Relaxed structures from a DFT study of interstitial Pd in Si2CN4 (Aea2)

They can include metastable forms and reference structures, such as a clean host or a free molecule. Learned potentials proposed many of the starting structures, and made any amorphous part.

A periodic cell (C12N48PdSi24, charge +2), relaxed in r2SCAN with forces of up to 0.15 eV/Å left:
85
Lattice="10.9346 0 0 5.4673 -6.963 -7.2743 5.4673 6.963 -7.2743" pbc="T T T"
C 16.378 -0.003 -14.342
C 10.941 0.011 -14.216
N 13.933 -0.993 -11.947
C 13.766 0.197 -11.898
N 19.233 -1.303 -11.76
C 19.07 -0.105 -11.833
N 18.905 1.092 -11.844
N 13.624 1.389 -11.792
Si 7.606 -4.244 -9.701
Si 13.134 -4.016 -9.72
Si 10.373 -2.895 -9.733
Si 15.867 -2.79 -9.668
Si 11.464 2.788 -9.718
Si 16.885 2.802 -9.675
Si 8.705 4.067 -9.695
Si 14.196 4.197 -9.655
N 10.756 -1.256 -9.583
C 10.955 -0.062 -9.589
N 11.155 1.13 -9.552
N 16.274 -1.19 -9.35
C 16.344 0.012 -9.4
N 16.413 1.217 -9.37
N 11.615 -3.837 -8.951
N 8.868 -3.284 -8.984
N 12.967 3.209 -8.955
N 10.217 3.707 -8.953
N 17.048 -3.821 -8.94
N 14.344 -3.145 -8.911
N 7.501 3.073 -8.943
N 15.719 3.856 -8.938
Si 11.445 -4.167 -7.263
Si 8.734 -2.851 -7.34
N 8.405 -1.149 -7.319
Si 13.102 2.808 -7.279
Si 7.669 2.854 -7.261
Si 10.386 4.151 -7.304
Si 5.978 -4.13 -7.248
Si 14.161 -2.813 -7.232
Si 15.843 4.172 -7.247
C 8.287 0.014 -7.113
N 10.815 5.762 -7.102
N 11.014 -5.766 -6.987
C 13.592 -0.017 -7.011
N 13.434 1.177 -7.014
N 5.653 -5.758 -6.924
N 13.735 -1.213 -6.932
N 5.293 5.779 -6.898
N 8.203 1.221 -6.806
N 12.967 -3.846 -6.516
N 7.488 -3.676 -6.514
N 10.235 -3.146 -6.533
N 15.693 -3.15 -6.51
N 6.132 3.155 -6.535
N 11.576 3.168 -6.533
N 14.321 3.766 -6.524
N 8.856 3.865 -6.526
Si 10.432 -2.808 -4.851
Si 11.342 2.834 -4.869
Si 6.025 2.86 -4.86
Si 8.728 4.334 -4.866
Si 13.106 -4.234 -4.84
Si 7.681 -3.996 -4.835
Si 4.879 -2.82 -4.839
Si 14.114 4.042 -4.841
N 10.965 -1.165 -4.654
C 10.79 0.014 -4.702
Pd 8.371 1.109 -4.731
N 10.54 1.238 -4.703
N 5.194 -1.107 -4.586
C 5.677 -0.019 -4.639
N 6.237 1.101 -4.649
N 11.592 -3.816 -4.085
N 6.158 -3.684 -4.092
N 3.39 -3.239 -4.099
N 8.876 -2.958 -4.094
N 12.887 3.021 -4.122
N 7.449 3.457 -4.078
N 4.689 3.587 -4.105
N 10.21 3.87 -4.087
N 8.229 1.26 -2.626
C 8.284 0.066 -2.277
C 2.658 -0.096 -2.163
N 2.838 -1.287 -2.131
N 2.469 1.095 -2.141
N 8.367 -1.096 -2.011

A periodic cell (C12N48PdSi24), relaxed in r2SCAN with forces of up to 0.20 eV/Å left:
85
Lattice="10.9346 0 0 5.4673 -6.963 -7.2743 5.4673 6.963 -7.2743" pbc="T T T"
C 10.831 0.076 -14.402
C 16.406 -0.025 -14.307
Pd 12.287 -1.22 -12.985
N 19.298 -1.209 -11.866
C 13.587 0.005 -11.947
C 19.154 -0.012 -11.886
N 13.706 1.222 -11.75
N 19.01 1.184 -11.844
N 13.973 -1.185 -11.729
Si 13.149 -4.165 -9.695
Si 7.681 -4.143 -9.704
Si 10.42 -2.832 -9.694
Si 15.875 -2.818 -9.722
Si 11.474 2.796 -9.714
Si 16.944 2.801 -9.707
Si 8.743 4.146 -9.702
Si 14.197 4.136 -9.729
N 16.2 -1.185 -9.473
C 10.945 -0.016 -9.459
C 16.39 0.002 -9.468
N 10.804 -1.213 -9.424
N 11.081 1.181 -9.425
N 16.582 1.19 -9.392
N 17.119 -3.729 -8.961
N 8.905 -3.19 -8.952
N 14.373 -3.2 -8.952
N 7.527 3.168 -8.961
N 12.991 3.16 -8.968
N 10.264 3.78 -8.967
N 15.715 3.775 -8.977
N 11.632 -3.808 -8.949
Si 11.477 -4.17 -7.273
Si 5.983 -4.104 -7.3
Si 8.731 -2.85 -7.273
Si 14.198 -2.823 -7.28
Si 7.679 2.802 -7.287
Si 13.146 2.799 -7.292
Si 10.421 4.119 -7.286
Si 15.84 4.143 -7.315
N 16.308 -5.684 -7.21
C 13.66 -0.013 -7.061
N 16.111 5.824 -7.09
N 11.107 -5.795 -7.009
N 8.341 -1.225 -6.994
N 13.759 -1.213 -7.032
C 8.153 -0.033 -7.036
N 7.949 1.156 -7.017
N 13.555 1.187 -7.027
N 10.77 5.744 -6.998
N 7.515 -3.854 -6.538
N 12.997 -3.813 -6.528
N 10.252 -3.202 -6.529
N 15.732 -3.114 -6.53
N 6.166 3.24 -6.535
N 11.638 3.152 -6.537
N 8.924 3.725 -6.524
N 14.358 3.773 -6.538
Si 13.15 -4.159 -4.85
Si 10.411 -2.835 -4.856
Si 6.009 2.822 -4.858
Si 11.491 2.792 -4.859
Si 14.211 4.131 -4.857
Si 7.689 -4.19 -4.846
Si 4.949 -2.81 -4.844
Si 8.755 4.128 -4.846
N 5.603 1.196 -4.677
N 10.821 -1.221 -4.59
C 5.471 0 -4.624
C 10.975 -0.027 -4.626
N 11.133 1.167 -4.599
N 5.333 -1.194 -4.515
N 6.152 -3.823 -4.121
N 11.626 -3.814 -4.108
N 3.427 -3.174 -4.106
N 8.876 -3.14 -4.133
N 7.533 3.138 -4.101
N 13.004 3.156 -4.111
N 10.268 3.744 -4.11
N 4.789 3.774 -4.097
C 2.723 -0.004 -2.178
C 8.202 -0.019 -2.177
N 8.031 1.172 -2.157
N 2.883 -1.199 -2.144
N 8.37 -1.212 -2.127
N 2.553 1.189 -2.148

A periodic cell (C12N48PdSi24, charge -2), relaxed in r2SCAN with forces of up to 0.24 eV/Å left:
85
Lattice="10.9346 0 0 5.4673 -6.963 -7.2743 5.4673 6.963 -7.2743" pbc="T T T"
C 10.894 0.021 -14.305
C 16.426 -0.006 -14.324
N 19.224 -1.179 -11.875
N 13.993 -1.12 -11.879
C 13.675 0.043 -11.898
C 19.123 0.022 -11.914
N 13.358 1.206 -11.861
N 19.028 1.223 -11.894
Si 13.139 -4.182 -9.724
Si 7.659 -4.147 -9.704
Si 15.856 -2.854 -9.718
Si 10.383 -2.807 -9.693
Si 16.903 2.795 -9.698
Si 11.451 2.86 -9.706
Si 8.681 4.132 -9.679
Si 14.185 4.238 -9.719
N 10.782 -1.175 -9.461
N 16.258 -1.227 -9.481
C 10.926 0.023 -9.49
C 16.384 -0.028 -9.475
N 11.083 1.22 -9.477
N 16.498 1.171 -9.418
N 11.611 -3.785 -8.966
N 8.874 -3.18 -8.951
N 14.338 -3.167 -8.958
N 12.963 3.22 -8.973
N 10.214 3.798 -8.95
N 15.697 3.782 -8.957
N 17.073 -3.806 -8.946
N 7.496 3.116 -8.937
Si 5.975 -4.125 -7.265
Si 11.448 -4.135 -7.288
Si 14.172 -2.799 -7.292
Si 8.715 -2.749 -7.27
Si 13.116 2.847 -7.303
Si 10.389 4.142 -7.27
Si 15.841 4.163 -7.293
N 8.319 -1.142 -7.167
Si 7.655 2.754 -7.236
C 13.67 0.028 -7.089
N 13.552 1.226 -7.098
N 11.125 -5.776 -7.011
N 5.568 -5.744 -6.982
N 13.814 -1.169 -7.048
N 5.3 5.786 -7.002
N 10.785 5.765 -7.017
N 8.015 1.194 -6.809
N 7.49 -3.762 -6.535
N 12.959 -3.758 -6.526
N 10.226 -3.196 -6.532
N 15.688 -3.142 -6.527
C 8.28 -0.043 -6.542
N 6.119 3.2 -6.534
N 11.602 3.159 -6.534
N 8.858 3.824 -6.542
N 14.328 3.806 -6.527
Si 7.642 -4.097 -4.857
Si 4.893 -2.768 -4.85
Si 10.406 -2.769 -4.852
Si 11.446 2.703 -4.854
Si 5.97 2.889 -4.856
Si 8.74 4.178 -4.862
Si 14.151 4.158 -4.851
Si 13.107 -4.122 -4.849
N 10.96 -1.23 -4.613
N 5.193 -1.12 -4.611
C 10.593 -0.002 -4.622
C 5.419 0.064 -4.608
Pd 8.604 0.618 -4.633
N 11.296 1.082 -4.627
N 5.623 1.253 -4.544
N 11.584 -3.843 -4.105
N 6.127 -3.71 -4.102
N 3.387 -3.152 -4.092
N 8.875 -3.176 -4.113
N 12.954 3.188 -4.099
N 7.458 3.313 -4.103
N 10.227 3.732 -4.11
N 4.741 3.832 -4.106
C 8.332 -0.019 -2.697
N 8.083 1.192 -2.281
C 2.689 -0.013 -2.17
N 2.81 -1.213 -2.105
N 8.369 -1.139 -2.076
N 2.589 1.189 -2.149

A periodic cell (C12N48PdSi24, charge -4), relaxed in r2SCAN with forces of up to 0.16 eV/Å left:
85
Lattice="10.9346 0 0 5.4673 -6.963 -7.2743 5.4673 6.963 -7.2743" pbc="T T T"
C 10.898 0.004 -14.356
C 16.234 0.042 -13.968
N 13.524 -1.25 -11.85
N 19.352 -1.18 -11.865
C 13.998 -0.025 -11.904
C 19.131 0.005 -11.901
Pd 15.974 0.188 -11.949
N 13.225 1.039 -11.87
N 18.954 1.197 -11.88
C 16.268 0.055 -9.887
Si 7.641 -4.131 -9.7
Si 13.157 -4.144 -9.717
Si 10.416 -2.825 -9.69
Si 15.873 -2.664 -9.701
Si 16.914 2.699 -9.665
Si 11.457 2.826 -9.701
Si 8.731 4.12 -9.692
Si 14.207 4.114 -9.721
C 10.908 0.005 -9.461
N 10.682 -1.178 -9.42
N 11.094 1.194 -9.409
N 16.221 -1.122 -9.25
N 16.635 1.147 -9.204
N 17.076 -3.76 -8.969
N 11.657 -3.74 -8.963
N 10.224 3.744 -8.95
N 15.718 3.797 -8.958
N 8.895 -3.209 -8.949
N 14.363 -3.194 -8.947
N 7.508 3.186 -8.941
N 12.976 3.177 -8.947
N 11.293 -5.887 -7.346
Si 11.475 -4.277 -7.298
Si 5.99 -4.13 -7.304
Si 8.731 -2.867 -7.26
Si 14.2 -2.815 -7.291
Si 7.682 2.804 -7.276
Si 13.118 2.83 -7.27
Si 15.876 4.134 -7.29
Si 10.411 4.254 -7.27
N 10.863 5.806 -7.25
N 5.549 -5.761 -7.119
N 8.368 -1.226 -7.007
N 13.796 -1.192 -6.978
C 8.2 -0.03 -7.031
C 13.672 0.006 -7.039
N 8.059 1.167 -6.977
N 13.516 1.202 -7.011
N 5.278 5.772 -7.022
N 7.499 -3.825 -6.529
N 12.981 -3.76 -6.525
N 10.25 -3.231 -6.538
N 15.708 -3.19 -6.515
N 6.158 3.187 -6.519
N 11.61 3.168 -6.529
N 8.892 3.758 -6.53
N 14.359 3.781 -6.523
Si 13.112 -4.123 -4.861
Si 10.387 -2.877 -4.863
Si 11.434 2.84 -4.853
Si 14.202 4.145 -4.851
Si 8.702 4.217 -4.858
Si 7.67 -4.316 -4.845
Si 4.945 -2.837 -4.845
Si 6.014 2.828 -4.847
N 5.295 -1.192 -4.613
N 10.686 -1.201 -4.644
C 5.433 0.005 -4.641
C 10.915 -0.015 -4.644
N 5.555 1.204 -4.613
N 11.151 1.17 -4.592
N 6.163 -3.773 -4.095
N 11.639 -3.746 -4.071
N 3.422 -3.189 -4.105
N 8.882 -3.247 -4.111
N 7.534 3.108 -4.126
N 12.974 3.192 -4.107
N 4.778 3.783 -4.096
N 10.226 3.776 -4.095
N 2.87 -1.198 -2.234
N 8.37 -1.211 -2.233
C 2.714 -0.004 -2.229
C 8.226 -0.012 -2.249
N 2.524 1.188 -2.202
N 8.116 1.186 -2.239

A periodic cell (C12N48PdSi24, charge -3, atomic moments summing to 0.7 μB), relaxed in r2SCAN with forces of up to 0.14 eV/Å left:
85
Lattice="10.9346 0 0 5.4673 -6.963 -7.2743 5.4673 6.963 -7.2743" pbc="T T T"
C 16.437 -0.021 -14.367
C 11.076 -0.021 -13.949
N 19.341 -1.214 -11.884
N 14.131 -1.052 -11.891
Pd 11.403 -0.43 -11.947
C 13.364 0.007 -11.905
C 19.149 -0.023 -11.905
N 13.779 1.238 -11.876
N 18.924 1.161 -11.864
C 11.066 -0.048 -9.892
Si 7.676 -4.135 -9.701
Si 13.139 -4.121 -9.731
Si 15.884 -2.831 -9.708
Si 10.428 -2.75 -9.69
Si 11.469 2.684 -9.722
Si 16.924 2.819 -9.693
Si 8.761 4.121 -9.712
Si 14.185 4.145 -9.717
C 16.417 -0.007 -9.46
N 16.251 -1.199 -9.422
N 16.615 1.182 -9.406
N 10.738 -1.176 -9.299
N 11.119 1.122 -9.316
N 11.626 -3.812 -8.962
N 17.112 -3.766 -8.955
N 8.901 -3.191 -8.954
N 14.364 -3.183 -8.954
N 7.512 3.195 -8.961
N 12.979 3.173 -8.964
N 10.263 3.744 -8.979
N 15.698 3.771 -8.965
Si 6.006 -4.233 -7.274
Si 11.466 -4.155 -7.291
Si 8.732 -2.812 -7.285
Si 14.217 -2.845 -7.276
Si 13.131 2.793 -7.303
Si 7.678 2.852 -7.275
Si 10.416 4.119 -7.312
Si 15.859 4.23 -7.285
N 5.589 -5.808 -7.205
N 16.039 5.847 -7.179
N 10.856 5.744 -7.128
N 11.112 -5.787 -7.028
N 8.366 -1.175 -6.998
N 13.821 -1.223 -6.996
C 8.22 0.021 -7.049
C 13.653 -0.029 -7.044
N 8.051 1.217 -7.024
N 13.506 1.166 -7.008
N 7.517 -3.76 -6.538
N 12.985 -3.807 -6.531
N 10.252 -3.192 -6.531
N 15.727 -3.188 -6.536
N 6.157 3.206 -6.543
N 11.626 3.167 -6.528
N 14.353 3.73 -6.534
N 8.904 3.814 -6.54
Si 7.704 -4.213 -4.866
Si 13.132 -4.166 -4.855
Si 4.962 -2.849 -4.862
Si 10.394 -2.837 -4.855
Si 6.027 2.849 -4.866
Si 11.457 2.819 -4.854
Si 14.215 4.103 -4.87
Si 8.747 4.292 -4.858
C 5.499 -0.003 -4.651
N 5.26 -1.186 -4.614
N 10.846 -1.216 -4.623
C 10.97 -0.017 -4.643
N 5.735 1.181 -4.634
N 11.107 1.18 -4.602
N 6.174 -3.791 -4.113
N 11.622 -3.796 -4.101
N 3.427 -3.204 -4.118
N 8.872 -3.117 -4.124
N 7.527 3.244 -4.12
N 12.978 3.173 -4.111
N 4.764 3.724 -4.092
N 10.245 3.761 -4.1
N 2.942 -1.2 -2.193
N 8.295 -1.191 -2.198
C 2.762 -0.007 -2.23
C 8.19 0.008 -2.24
N 2.604 1.187 -2.235
N 8.059 1.208 -2.246

A periodic cell (C12N48PdSi24, charge -1, atomic moments summing to 0.6 μB), relaxed in r2SCAN with forces of up to 0.22 eV/Å left:
85
Lattice="10.9346 0 0 5.4673 -6.963 -7.2743 5.4673 6.963 -7.2743" pbc="T T T"
C 10.903 0.021 -14.302
C 16.423 0.002 -14.326
N 19.223 -1.186 -11.862
N 13.991 -1.11 -11.873
C 19.118 0.014 -11.904
C 13.68 0.054 -11.896
N 13.373 1.219 -11.858
N 19.018 1.215 -11.884
Si 7.656 -4.155 -9.703
Si 13.136 -4.143 -9.728
Si 10.388 -2.809 -9.7
Si 15.862 -2.845 -9.717
Si 16.899 2.795 -9.693
Si 11.446 2.853 -9.709
Si 8.69 4.132 -9.681
Si 14.187 4.204 -9.707
N 10.777 -1.179 -9.454
N 16.263 -1.223 -9.472
C 10.924 0.019 -9.488
C 16.385 -0.024 -9.467
N 11.08 1.216 -9.473
N 16.501 1.175 -9.407
N 11.612 -3.79 -8.965
N 17.069 -3.811 -8.953
N 8.878 -3.186 -8.957
N 14.343 -3.164 -8.956
N 12.958 3.215 -8.964
N 10.219 3.801 -8.953
N 15.702 3.793 -8.95
N 7.498 3.114 -8.94
Si 5.972 -4.126 -7.271
Si 11.45 -4.132 -7.285
Si 8.712 -2.788 -7.282
Si 14.173 -2.8 -7.287
Si 13.117 2.842 -7.292
Si 10.392 4.154 -7.278
Si 15.844 4.164 -7.282
N 8.327 -1.157 -7.193
Si 7.66 2.796 -7.243
C 13.658 0.022 -7.077
N 13.537 1.22 -7.076
N 11.116 -5.767 -7.016
N 5.576 -5.744 -6.98
N 13.796 -1.175 -7.035
N 5.304 5.786 -7.004
N 10.794 5.771 -7.021
N 8.052 1.212 -6.808
C 8.269 -0.027 -6.682
N 7.484 -3.761 -6.53
N 12.961 -3.766 -6.528
N 10.225 -3.181 -6.532
N 15.69 -3.14 -6.529
N 6.125 3.189 -6.534
N 11.596 3.163 -6.535
N 8.864 3.837 -6.54
N 14.326 3.811 -6.529
Si 7.641 -4.096 -4.853
Si 13.119 -4.131 -4.854
Si 4.893 -2.773 -4.851
Si 11.443 2.746 -4.856
Si 5.972 2.888 -4.853
Si 8.735 4.198 -4.863
Si 14.149 4.155 -4.852
Si 10.4 -2.801 -4.847
N 10.903 -1.23 -4.599
N 5.197 -1.123 -4.609
C 10.642 0.004 -4.624
C 5.431 0.058 -4.606
Pd 8.573 0.515 -4.643
N 11.244 1.115 -4.612
N 5.666 1.243 -4.542
N 11.599 -3.83 -4.099
N 6.128 -3.714 -4.103
N 3.387 -3.15 -4.093
N 8.872 -3.166 -4.106
N 12.954 3.173 -4.101
N 7.465 3.313 -4.106
N 10.221 3.745 -4.112
N 4.736 3.821 -4.107
C 8.318 -0.007 -2.614
N 8.104 1.213 -2.317
C 2.685 -0.02 -2.174
N 2.582 1.182 -2.163
N 2.798 -1.221 -2.107
N 8.372 -1.152 -2.09

A periodic cell (C12N48PdSi24, charge +1, atomic moments summing to 0.9 μB), relaxed in r2SCAN with forces of up to 0.14 eV/Å left:
85
Lattice="10.9346 0 0 5.4673 -6.963 -7.2743 5.4673 6.963 -7.2743" pbc="T T T"
C 16.375 0.006 -14.35
C 10.938 0.008 -14.234
N 13.925 -1.025 -11.935
C 19.079 -0.09 -11.856
C 13.752 0.167 -11.897
N 18.907 1.104 -11.863
N 19.246 -1.285 -11.787
N 13.601 1.36 -11.803
Si 7.62 -4.225 -9.701
Si 13.136 -4.051 -9.711
Si 10.377 -2.879 -9.731
Si 15.87 -2.798 -9.679
Si 11.468 2.798 -9.721
Si 16.883 2.807 -9.682
Si 8.708 4.077 -9.701
Si 14.184 4.209 -9.664
N 10.741 -1.237 -9.553
C 10.942 -0.046 -9.567
N 11.146 1.145 -9.539
N 16.282 -1.194 -9.369
C 16.355 0.009 -9.409
N 16.428 1.213 -9.372
N 11.614 -3.813 -8.95
N 8.879 -3.281 -8.974
N 7.489 3.11 -8.953
N 12.973 3.197 -8.957
N 10.221 3.713 -8.957
N 17.057 -3.813 -8.94
N 14.348 -3.14 -8.925
N 15.708 3.846 -8.944
Si 11.438 -4.152 -7.269
Si 5.981 -4.131 -7.251
Si 8.727 -2.827 -7.327
N 8.373 -1.155 -7.296
Si 7.674 2.846 -7.271
Si 13.102 2.808 -7.281
Si 10.385 4.152 -7.305
Si 15.852 4.162 -7.254
Si 14.161 -2.817 -7.245
C 8.261 0.023 -7.122
N 10.821 5.769 -7.113
N 11 -5.756 -6.991
N 13.736 -1.214 -6.951
C 13.597 -0.018 -7.02
N 13.444 1.178 -7.019
N 5.659 -5.763 -6.938
N 8.177 1.23 -6.897
N 5.285 5.778 -6.916
N 12.962 -3.838 -6.521
N 7.49 -3.694 -6.517
N 15.69 -3.157 -6.518
N 10.232 -3.139 -6.531
N 6.143 3.16 -6.538
N 11.581 3.176 -6.531
N 14.329 3.764 -6.533
N 8.861 3.86 -6.529
Si 6.021 2.834 -4.861
Si 11.381 2.823 -4.862
Si 14.138 4.061 -4.85
Si 8.731 4.291 -4.861
Si 13.1 -4.223 -4.845
Si 7.678 -4.008 -4.838
Si 4.878 -2.805 -4.844
Si 10.43 -2.793 -4.85
C 10.875 0.006 -4.667
Pd 8.431 1.087 -4.721
N 10.722 1.227 -4.651
N 11 -1.19 -4.629
N 5.134 -1.123 -4.58
C 5.567 -0.004 -4.622
N 6.071 1.117 -4.616
N 11.579 -3.835 -4.095
N 6.153 -3.691 -4.098
N 3.388 -3.249 -4.101
N 8.875 -2.976 -4.099
N 12.92 3.06 -4.116
N 7.458 3.409 -4.076
N 4.711 3.639 -4.111
N 10.225 3.852 -4.094
N 8.175 1.25 -2.474
C 2.671 -0.08 -2.18
C 8.248 0.053 -2.222
N 2.473 1.108 -2.155
N 2.861 -1.269 -2.145
N 8.346 -1.125 -1.987

A periodic cell (C12N48PdSi24, charge +3, atomic moments summing to 0.8 μB), relaxed in r2SCAN with forces of up to 0.24 eV/Å left:
85
Lattice="10.9346 0 0 5.4673 -6.963 -7.2743 5.4673 6.963 -7.2743" pbc="T T T"
C 16.381 0.004 -14.349
C 10.938 0.011 -14.225
N 13.847 -1.036 -11.886
C 13.703 0.163 -11.873
N 18.899 1.093 -11.853
N 19.247 -1.298 -11.767
C 19.075 -0.102 -11.841
N 13.582 1.356 -11.799
Si 7.613 -4.238 -9.703
Si 13.142 -4.043 -9.677
Si 10.374 -2.884 -9.73
Si 15.877 -2.78 -9.671
Si 11.47 2.783 -9.719
Si 16.889 2.808 -9.682
Si 8.714 4.073 -9.706
Si 14.197 4.17 -9.665
N 10.762 -1.252 -9.571
C 10.95 -0.057 -9.576
N 11.143 1.135 -9.539
N 16.287 -1.185 -9.352
C 16.355 0.018 -9.402
N 16.423 1.221 -9.374
N 11.612 -3.838 -8.958
N 8.868 -3.267 -8.981
N 7.507 3.081 -8.955
N 12.973 3.196 -8.954
N 10.228 3.712 -8.963
N 17.051 -3.816 -8.946
N 14.348 -3.132 -8.92
N 15.72 3.855 -8.944
Si 11.442 -4.159 -7.265
Si 5.984 -4.137 -7.256
Si 8.737 -2.841 -7.334
N 8.411 -1.128 -7.267
Si 13.099 2.803 -7.278
Si 7.674 2.865 -7.277
Si 10.392 4.158 -7.316
Si 15.847 4.174 -7.254
Si 14.165 -2.812 -7.233
C 8.288 0.038 -7.085
N 10.833 5.766 -7.112
N 11.004 -5.759 -6.992
C 13.592 -0.019 -6.993
N 13.416 1.172 -6.995
N 5.663 -5.761 -6.932
N 13.755 -1.212 -6.91
N 5.275 5.782 -6.907
N 8.2 1.243 -6.763
N 12.966 -3.839 -6.525
N 7.492 -3.678 -6.519
N 15.698 -3.157 -6.52
N 10.239 -3.131 -6.536
N 6.141 3.156 -6.545
N 11.575 3.174 -6.533
N 14.328 3.757 -6.534
N 8.863 3.868 -6.533
Si 10.428 -2.806 -4.854
Si 5.992 2.832 -4.885
Si 11.361 2.837 -4.868
Si 14.12 4.051 -4.852
Si 8.753 4.327 -4.88
Si 13.107 -4.234 -4.849
Si 7.677 -4.006 -4.845
Si 4.88 -2.835 -4.849
C 10.76 0.044 -4.688
Pd 8.341 1.181 -4.69
N 10.511 1.269 -4.687
N 5.226 -1.126 -4.581
N 10.888 -1.14 -4.641
C 5.689 -0.033 -4.634
N 6.232 1.097 -4.643
N 11.597 -3.803 -4.092
N 6.158 -3.693 -4.097
N 3.392 -3.241 -4.109
N 8.875 -2.98 -4.101
N 12.905 3.025 -4.125
N 7.502 3.332 -4.107
N 4.702 3.598 -4.105
N 10.221 3.876 -4.093
N 8.23 1.253 -2.614
C 8.28 0.053 -2.274
C 2.67 -0.088 -2.171
N 2.858 -1.277 -2.145
N 2.475 1.102 -2.143
N 8.36 -1.112 -2.049

A periodic cell (C12N48PdSi24), relaxed in r2SCAN with forces of up to 0.28 eV/Å left:
85
Lattice="10.9346 0 0 5.4673 -6.963 -7.2743 5.4673 6.963 -7.2743" pbc="T T T"
C 16.384 -0.002 -14.32
C 10.909 0.051 -14.305
N 13.805 -1.152 -11.917
C 13.681 0.048 -11.916
C 19.124 0.003 -11.882
N 13.553 1.246 -11.859
N 19.022 1.204 -11.864
N 19.225 -1.198 -11.837
Si 7.659 -4.167 -9.713
Si 13.138 -4.121 -9.704
Si 10.401 -2.822 -9.713
Si 15.871 -2.791 -9.695
Si 11.47 2.816 -9.715
Si 16.904 2.826 -9.707
Si 8.728 4.138 -9.695
Si 14.185 4.18 -9.705
C 10.93 -0.005 -9.475
N 11.091 1.19 -9.467
N 10.764 -1.198 -9.424
N 16.234 -1.171 -9.403
C 16.357 0.026 -9.434
N 16.468 1.227 -9.396
N 11.622 -3.782 -8.957
N 17.09 -3.763 -8.954
N 8.909 -3.246 -8.97
N 14.353 -3.155 -8.953
N 7.503 3.152 -8.966
N 12.985 3.174 -8.96
N 10.247 3.77 -8.954
N 15.71 3.84 -8.966
Si 5.997 -4.103 -7.274
Si 11.457 -4.14 -7.28
Si 8.731 -2.819 -7.32
Si 14.186 -2.806 -7.275
N 8.261 -1.194 -7.309
Si 7.612 2.842 -7.287
Si 13.133 2.82 -7.277
Si 10.399 4.136 -7.279
Si 15.837 4.198 -7.286
C 8.155 -0.016 -7.065
N 11.056 -5.766 -7.028
N 5.646 -5.726 -6.982
N 13.775 -1.192 -7.015
C 13.649 0.006 -7.033
N 13.522 1.204 -6.99
N 10.773 5.763 -7.003
N 16.166 5.827 -7.014
N 7.794 1.165 -6.948
N 12.978 -3.794 -6.531
N 7.512 -3.739 -6.524
N 10.243 -3.139 -6.543
N 15.708 -3.141 -6.526
N 11.611 3.156 -6.525
N 6.127 3.251 -6.528
N 8.866 3.783 -6.542
N 14.332 3.814 -6.532
Pd 9.294 1.147 -5.404
Si 7.683 -4.095 -4.852
Si 13.132 -4.146 -4.852
Si 10.436 -2.787 -4.859
Si 5.986 2.861 -4.858
Si 8.731 4.186 -4.862
Si 14.175 4.156 -4.851
Si 4.927 -2.785 -4.848
Si 11.45 2.806 -4.836
N 5.304 -1.157 -4.589
N 11.039 -1.233 -4.56
C 5.457 0.039 -4.62
C 10.844 -0.016 -4.623
N 5.609 1.235 -4.591
N 11.123 1.188 -4.34
N 6.158 -3.753 -4.11
N 11.6 -3.837 -4.116
N 3.41 -3.16 -4.102
N 8.894 -3.1 -4.117
N 7.507 3.221 -4.105
N 12.977 3.163 -4.111
N 4.77 3.823 -4.118
N 10.255 3.844 -4.107
C 2.704 -0.025 -2.167
C 8.18 0.023 -2.187
N 2.517 1.164 -2.168
N 8.067 1.223 -2.172
N 2.891 -1.215 -2.093
N 8.287 -1.177 -2.135

A periodic cell (C12N48PdSi24), relaxed in r2SCAN with forces of up to 0.24 eV/Å left:
85
Lattice="10.9346 0 0 5.4673 -6.963 -7.2743 5.4673 6.963 -7.2743" pbc="T T T"
C 10.872 0.003 -14.331
C 16.426 -0.038 -14.342
C 13.637 -0.085 -11.887
C 19.14 -0.055 -11.903
N 13.417 1.099 -11.869
N 19.05 1.145 -11.92
N 13.846 -1.271 -11.837
N 19.227 -1.255 -11.829
Si 14.221 4.125 -9.757
Si 7.679 -4.193 -9.713
Si 13.143 -4.164 -9.702
Si 10.4 -2.829 -9.713
Si 15.887 -2.85 -9.733
Si 11.48 2.809 -9.714
Si 16.928 2.778 -9.712
Si 8.723 4.101 -9.717
N 16.256 -1.218 -9.52
C 10.963 -0.013 -9.464
C 16.377 -0.02 -9.479
N 10.744 -1.199 -9.431
N 11.194 1.17 -9.437
N 16.482 1.18 -9.384
N 11.629 -3.796 -8.973
N 17.101 -3.806 -8.968
N 8.898 -3.229 -8.969
N 14.372 -3.198 -8.972
N 7.504 3.142 -8.967
N 12.984 3.244 -8.963
N 10.242 3.744 -8.969
N 15.722 3.808 -8.976
Si 5.991 -4.164 -7.294
Si 11.482 -4.177 -7.302
Si 8.725 -2.852 -7.292
Si 14.208 -2.826 -7.294
Si 7.667 2.769 -7.288
Si 13.15 2.814 -7.302
Si 10.409 4.104 -7.291
Si 15.874 4.139 -7.286
N 8.219 -1.244 -7.14
C 13.69 -0.005 -7.102
N 13.571 1.194 -7.104
N 5.507 -5.76 -7.034
N 11.102 -5.803 -7.036
N 13.81 -1.204 -7.049
N 8.011 1.166 -7.04
N 10.82 5.727 -7.044
N 5.281 5.768 -7.02
C 8.108 -0.032 -6.784
N 7.534 -3.896 -6.569
N 10.265 -3.202 -6.562
N 12.996 -3.809 -6.545
N 15.734 -3.153 -6.545
N 11.629 3.125 -6.545
N 6.158 3.179 -6.537
N 8.894 3.749 -6.546
N 14.355 3.781 -6.54
Pd 8.154 -1.159 -5.036
Si 7.661 -4.232 -4.888
Si 13.154 -4.204 -4.872
Si 10.45 -2.883 -4.882
Si 4.932 -2.83 -4.859
Si 11.488 2.738 -4.873
Si 5.992 2.795 -4.868
Si 8.751 4.072 -4.865
Si 14.201 4.109 -4.856
N 11.021 -1.311 -4.557
C 11.061 -0.102 -4.625
C 5.381 -0.004 -4.602
N 11.12 1.103 -4.626
N 5.534 1.191 -4.607
N 5.202 -1.195 -4.521
N 11.626 -3.906 -4.13
N 6.167 -3.795 -4.119
N 8.937 -3.325 -4.124
N 3.424 -3.229 -4.117
N 7.53 3.092 -4.119
N 13.003 3.099 -4.124
N 10.263 3.697 -4.122
N 4.798 3.794 -4.119
N 8.347 -1.164 -2.646
C 8.192 0.01 -2.333
C 2.724 -0.048 -2.18
N 2.883 -1.242 -2.15
N 2.559 1.146 -2.144
N 8.03 1.167 -2.045
